CuIn (space group P4/mmm) (P4/mmm starting geometry) was studied in PET-OMAD-S (machine-learned potential), where its atomic volume equals 16.6 Å3/atom.
NbMoS4 (space group P-3m1) (-0.8% biaxial strain in the (0001) plane) was studied in optB88-vdW, where its theoretical band gap equals 0.00 eV.
MgO₃Zn₂ (space group Cm) was studied in SevenNet-l3i5+D3(BJ) (machine-learned potential), where its energy measured from that of the Cmc21 ordering with an unlike-pair fraction of 33% equals -1.922 meV per atom.
Within PET-MAD-S 1.6 (machine-learned potential), AuPb₄Pd (space group I422) ((001) in-plane biaxial strain of +1.2%) is found to have a ΔE vs. the undeformed cell of 1.409 meV per atom and an average in-plane stress (tensile positive) of 0.757 GPa.
MoTe₄W (space group P-6m2) was studied in DFT-r2SCAN (remark: doubtful: it includes the strain energy of another functional's geometry), where its heat of formation equals -0.21 eV/atom.
Pb₂S₃Sn (space group I4/mmm) was studied in DFT-PBEsol, where its theoretical band gap equals 0.00 eV.
Within DFT-PBE, InLiO (space group P4/mmm) ((001) in-plane biaxial strain of +0.5%) is found to have a theoretical band gap of 0.00 eV.
rocksalt hafnium nitride (space group Fm-3m) was studied in DFT-r2SCAN, where its atomic volume equals 11.5 Å3/atom. Measurements on HfN (Fm-3m) find a volume of 11.53 Å³/atom (diffraction).
Within MACE-MPA-0 (machine-learned potential), fcc zinc is found to have an atomic volume of 15.0 Å3/atom. In experiments on Zn (P63/mmc), the volume is 15.21 Å³/atom (diffraction).
Within DFT-HSE06, a two-dimensional (2D) nanosheet of HfS₃SeV is found to have a theoretical band gap of 0.00 eV.
Within DFT-HSE06, cubic perovskite strontium titanate is found to have a theoretical Eg^dir of 3.601 eV. When SrTiO3 (Pm-3m) is measured, the smallest direct gap is 3.75 eV (cubic perovskite, Γ-Γ).
Within revPBE, rhenium ditelluride (space group P6₃/mmc) is found to have a density of states within about 0.2 eV of the Fermi energy of 0.889 states/eV per atom.
Within DFT (LDA), OZr₃ (space group P6₃22) is found to have a theoretical band gap of 0.00 eV.
Cl₆Cs₂LaTl (space group Fm-3m) was studied in PW91, where its hole effective mass mh* harmonically averaged over directions equals 0.628 mₑ.
AlO₃Y (space group P3m1) was studied in DFT-PBE, where its me* equals 0.40 mₑ.
Within r²SCAN+D4, silver tellurite (space group C2/m) is found to have a theoretical band gap of 1.25 eV.
tetragonal BiOBr (space group P4/nmm) was studied in PBE+D3(BJ) (remark: without LO-TO splitting), where its top zone-centre optical mode equals 452 cm-1.
Within DFT-PBEsol, BeCd₂S₃ (space group P3m1) is found to have a me* of 0.18 mₑ.
niobium diarsenide (space group C2/m) was studied in PET-OMat-S+D3(BJ) (machine-learned potential), where its atomic volume equals 17.8 Å3/atom. When NbAs2 (C2/m) is measured, the volume is 18.01 Å³/atom (295 K, diffraction).
CNNbZr (space group P4/mmm) was studied in PET-MAD-S 1.6 (machine-learned potential), where its atomic volume equals 11.8 Å3/atom.
B1 cadmium oxide was studied in r²SCAN+D3(BJ) (remark: doubtful: so small a gap may close between the k-points), where its theoretical band gap equals 0.06 eV. In experiments on it, the optical gap is 2.3 eV.
CaI₃Rb (space group Pnma) was studied in DFT-PBE, where its me* equals 0.31 mₑ.
Within SevenNet-l3i5 (machine-learned potential), Al₃NiPt (space group P3m1) is found to have a lowest Γ-point phonon frequency excluding acoustic modes (imaginary reported as negative) of 133.2 cm-1.
α′-CoFe was studied in revTPSS, where its atomic volume equals 11.1 Å3/atom. In experiments on CoFe (Pm-3m), the volume is 11.66 Å³/atom (diffraction).
Within PET-OMAD-S (machine-learned potential), a two-dimensional (2D) nanosheet of thallium bromide (+3.2% in-plane biaxial strain) is found to have a ΔE vs. the undeformed cell of 9.546 meV per atom and a mean in-plane stress (σxx + σyy)/2 (negative in compression) of 0.852 N/m.
aluminum nitride was studied in DFT (LDA), where its atomic volume equals 10.1 Å3/atom. Experiment gives AlN (P63mc) a volume of 10.43 Å³/atom (diffraction).
O₆PbRu₂Sr (space group Pmn2₁) was studied in SevenNet-l3i5 (machine-learned potential), where its GH equals 51.88 GPa, its VRH Young's modulus equals 140.9 GPa, its polycrystalline Poisson's ratio ν (Hill average) equals 0.358, its longitudinal sound velocity vl (polycrystalline) equals 5.490 km s⁻¹, its vt (polycrystal) equals 2.583 km s⁻¹ and its elastic-constant Debye temperature TD equals 371.4 K.
As₃B₂Ga (space group P3m1) was studied in PBEsol+D3(BJ), where its atomic volume equals 16.1 Å3/atom.
magnesium metastannate (space group P4mm) was studied in r²SCANh, where its theoretical Eg^dir equals 2.927 eV.
Ag₃AsSe₃ (space group R3c) ((0001) in-plane biaxial strain of +1.5%) was studied in DFT-PBEsol, where its lattice parameter along the a axis equals 11.51 angstrom, its c lattice constant equals 8.218 angstrom, its theoretical density equals 6.716 g/cm^3, its mean nearest-neighbour (NN) spacing equals 2.504 angstrom, its minimum first-shell coordination distance d_min of Se equals 2.460 angstrom and its distance from selenium to the furthest atom in its first coordination sphere equals 2.745 angstrom. Experiment gives unstrained Ag3AsSe3 (R3c) a = 11.299, c = 8.759 Å (diffraction).
MoReSe₄ (space group P-6m2) was studied in PBE+rVV10L, where its density of states within about 0.2 eV of the Fermi energy equals 0.545 states/eV per atom.
Zr3Se2S4 (space group P-1) (+1% biaxial strain in the (001) plane) was studied in GW (G0W0 from PBE), where its theoretical band gap equals 1.46 eV.